Task: estimate the PET-OMat-S (machine-learned potential) result for trigonal TiSi2C3 (P3m1, trigonal) ((0001) plane strained biaxially by -0.75%).
Answer: strain energy per atom 1.785 meV per atom and half-trace of the in-plane stress tensor (compression negative) -3.384 GPa

Q: What does PBEsol+SOC give for cubic Laves phase LaAl2 (Fd-3m)?
A: The calculated band-gap energy is 0.0 eV.
When it is measured, the band gap is 0 eV (a metal, no gap).

Q: What does DFT (PBEsol) give for cubic SnAgMgLi (F-43m, cubic)?
A: The elastic tensor component C44 is 46.66 GPa and the Poisson's ratio (Voigt–Reuss–Hill average) is 0.351.

Task: estimate the MACE-MPA-0 (machine-learned potential) result for silver subfluoride (Ag2F).
Answer: cell volume per atom 15 Å^3/atom
In the lab, it shows a volume of 14.56 Å³/atom (diffraction).

Task: estimate the DFT (PBEsol) result for indium(III) phosphide ((110) plane strained biaxially by -1%).
Answer: longitudinal wave speed c_L in a polycrystal 4.842 km/s, polycrystalline transverse sound velocity 2.574 km/s and Debye temperature from elastic wave velocities 292.4 K
In experiments on unstrained InP (F-43m), the longitudinal speed of sound is 5.13 km/s. In experiments on unstrained InP (zincblende, F-43m), the transverse speed of sound is 3.1 km/s (300 K) and the Debye temperature is 420 K (273 K, calorimetric).

Q: What does r2SCAN meta-GGA give for tetragonal TaWGe2Si2 (P4mm, tetragonal) (remark: without LO-TO splitting)?
A: The maximum zone-center phonon frequency (no LO-TO splitting) is 360 cm⁻¹.

Task: estimate the r2SCAN meta-GGA result for tetragonal MoSrS4 (I4_1/a, tetragonal).
Answer: CBM effective mass 0.91 mₑ

Task: estimate the PET-OMat-S+D3(BJ) (machine-learned potential) result for trigonal GaYScN3 (P3m1, trigonal).
Answer: cell volume per atom 12 Å^3/atom

Task: estimate the DFT (PBE) result for AlSb (F-43m).
Answer: calculated band-gap energy 1.2 eV
As measured, AlSb (F-43m) has a band gap of 1.62 eV (zincblende).

Q: What does GLLB-SC give for trigonal ordered In0.5Al0.5N (P3m1, trigonal)?
A: The calculated minimum vertical band gap is 2.047 eV.
As measured, In0.5Al0.5N (alloy, wurtzite, P63mc) has an optical gap of 2.56 eV (film, sputtered on sapphire, degenerate n-type 10^20-10^21 cm-3, Burstein-Moss shifted).

Q: What does r2SCAN+D3(BJ) give for Janus SnSSe (P3m1) (+3% biaxial strain in the (0001) plane)?
A: The strain energy per atom is 18.27 meV per atom and the half-trace of the in-plane stress tensor (compression negative) is 3.815 GPa.

Task: estimate the DFT (PBE) result for trigonal WHfSi (P3m1, trigonal).
Answer: cell volume per atom 18 Å^3/atom